| compound | space group | system | functional | remark | highest-frequency Γ mode without LO–TO splitting [cm-1] | measured |
|---|---|---|---|---|---|---|
| Ca3As2P | P-62m | +1.5% uniaxial deformation along [0001] | GGA-PBEsol | without LO-TO splitting | 398 | - |
| Ga2GeTe | I-42d | +1% biaxial strain in the (001) plane | GGA-PBEsol | without LO-TO splitting | 282 | - |
| TiNbRu3Ga | Amm2 | -3% uniaxial deformation along [001] | GGA-PBEsol | without LO-TO splitting | 290 | - |
| Zn3Al5 | Cmmm | - | HSE | without LO-TO splitting | 305 | - |
| Sc3Pb | Pm-3m | - | r²SCAN | without LO-TO splitting | 204 | - |
| MgAu2O4 | I4_1/a | - | PET-OMat-S (machine-learned potential) | without LO-TO splitting | 598 | - |
| Ti2FeCoAl8 | I4/mmm | - | GGA-PBEsol | without LO-TO splitting | 416 | - |
| TaW3Ag2 | Cmmm | - | GGA-PBEsol | without LO-TO splitting | 209 | - |
| bismuth oxysulfide | Pnnm | ε = +1% along [001], all other strain components zero | r²SCAN | without LO-TO splitting | 543 | - |
| CdBe2STe2 | C222 | - | r²SCAN | without LO-TO splitting | 483 | - |
| InGa2Sb3 | C222 | - | GGA-PBEsol | without LO-TO splitting | 209 | - |
| Sc2InN3 | Immm | -1.6% (010) biaxial strain | GGA-PBEsol | without LO-TO splitting | 583 | - |
| TaW5 | Cmmm | at 6 GPa | EAM (force field) | without LO-TO splitting | 234 | - |
| YNi2Zn4 | I4/mmm | - | SevenNet-l3i5 (machine-learned potential) | without LO-TO splitting | 233 | - |
| HSbS2 | C2/m | +1.6% biaxial strain in the (010) plane | r2SCAN+D3(BJ) | without LO-TO splitting | 2608 | - |
| magnesium germanium nitride | R-3m | -1% uniaxial deformation along [11-20] | GGA-PBEsol | without LO-TO splitting | 677 | - |
| SrMg2Se3 | Immm | - | SG4 | without LO-TO splitting | 249 | - |
| Ba2LaNbO6 | C2/m | +2% uniaxial deformation along [100] | PET-MAD-S 1.6 (machine-learned potential) | without LO-TO splitting | 741 | - |
| RbInSe | Cmcm | +2% uniaxial deformation along [010] | GGA-PBEsol | without LO-TO splitting | 177 | - |
| silicon ditelluride | I-42d | - | DFT-LDA | doubtful: it relaxed to a cell whose proportions differ from the given one's by over 8%; without LO-TO splitting | 370 | - |
| RhPSe | P2_13 | - | DFT-LDA | without LO-TO splitting | 398 | - |
| RbCdYF6 | P312 | on the lattice of RbCdBiF6 | GGA-PBEsol | without LO-TO splitting | 436 | - |
| tellurium | P3_121 | +4.5% shear deformation between [0001] and [1-100] | PET-OMat-S (machine-learned potential) | without LO-TO splitting | 136 | unstrained Te (crystalline tellurium, P3121): highest zone-centre phonon 142 cm⁻¹ (Raman scattering) |
| BaSrGa2Ge2 | P4mm | - | GGA-PBEsol | without LO-TO splitting | 175 | - |